Simulation summary

r2SCAN predicts that trigonal SiGe (P-3m1) has a volume of 21.4 Å³/atom.

PBE gives rhombohedral Sn<sub>2</sub>ZrNbO<sub>6</sub> (R3m) (fixed Sn<sub>2</sub>ZrTiO<sub>6</sub> cell) a density of states within about 0.2 eV of the Fermi level of 0.458 states/eV per atom.

Tersoff (force field) gives orthorhombic Ge<sub>3</sub>Si<sub>7</sub> (Imm2) (remark: without LO-TO splitting) a highest zone-center phonon frequency of 525 cm-1. Experiment gives Ge3Si7 (alloy, Fd-3m) a highest zone-centre phonon of 499 cm⁻¹ (film, Raman).

PBE+U gives Li2FeAlO4 (Pc) a net magnetic moment of 0.62 μB/atom.

PBE gives an atomically thin sheet of cobalt chloride an electron affinity of 5.89 eV.

LAK gives tetragonal hafnium silicate (P-4m2) (remark: doubtful: it includes the strain energy of another functional's geometry) a formation energy of -2.86 eV/atom. In experiments on HfSiO4 (I41/amd), the formation enthalpy is -2050 kJ/mol (powder, 298 K, drop solution calorimetry).

PBEsol+D3 gives triclinic H<sub>12</sub>CuGeN<sub>2</sub>O<sub>6</sub> (P-1) a net magnetic moment of 0.05 μB/atom.

r2SCAN predicts that monoclinic Hf<sub>3</sub>Nb<sub>3</sub>C<sub>2</sub>N<sub>4</sub> (C2/m) (C2/m-ordered, unlike-pair fraction 33%) has a volume of 11.4 Å³/atom.